Calculated properties

Crystal & Symmetry & Case & Functional & Result & measured \\
\hline
C14H12N2O4 & P-1 & at 6 GPa & DFT (LDA) & cell volume per atom 7.0 A^3/atom & C14H12N2O4 (P-1) at ambient pressure: volume 9.58 Å³/atom (150 K, diffraction) \\
RbCuAlF6 & P312 & - & SevenNet-l3i5 (machine-learned potential) & formation enthalpy -2.78 eV per atom & - \\